crystal & space group & system & method & remark & ionization potential [eV] & experimental value \\
\hline
Bi2Te3 & R-3m & sheet, 2 layers & HSE06+D3(BJ) & - & 5.20 & Bi2Te3 (R-3m): ionisation energy 5.3 eV (photoemission threshold) \\
tetragonal SrTiO$_{3}$ & - & (100) surface, 5.4 Å thick layer & DFT-LDA & - & 5.84 & SrTiO3 (cubic perovskite, Pm-3m): ionisation energy 7.5 eV ((001) face, photoelectron spectroscopy) \\
chalcopyrite BeSnAs$_{2}$ & No. 122 & (110) surface, 7.9 Å thick layer & PBEsol+D3(BJ) & - & 4.99 & - \\
Zn2SeTe & R3m & (11-20) surface, 8.4 Å film & DFT (PBE) & - & 5.45 & - \\
CaMg2Sb2 & P-3m1 & (10-11) surface, 10.6 Å film & DFT (PBEsol) & - & 4.91 & - \\
Sb$_{4}$SeTe$_{5}$ & No. 8 & two-dimensional structure, 1 monolayer & PBE+D3(BJ) & doubtful & 5.11 & - \\
HfZrO$_{4}$ & No. 11 & (010) surface, 5.4 Å thick layer & DFT (PBEsol) & - & 5.20 & - \\
chalcopyrite AgInSe$_{2}$ & No. 122 & (110) surface, 6.6 Å thick layer & DFT (PBE) & - & 5.65 & - \\
PbGeSe$_{2}$ & - & two-dimensional structure & DFT (PBEsol) & doubtful & 4.92 & - \\
MgSnSSe & No. 160 & (11$\bar{2}$0) surface, 7.8 Å thick layer & HSE06@PBE & - & 5.03 & - \\
InAl2AsBi2 & Cm & (010) surface, 8.9 Å film & LAK & - & 4.60 & - \\
thortveitite-type In$_{2}$Si$_{2}$O$_{7}$ & - & (110) surface, 5.1 Å thick layer & DFT-LDA & - & 7.59 & - \\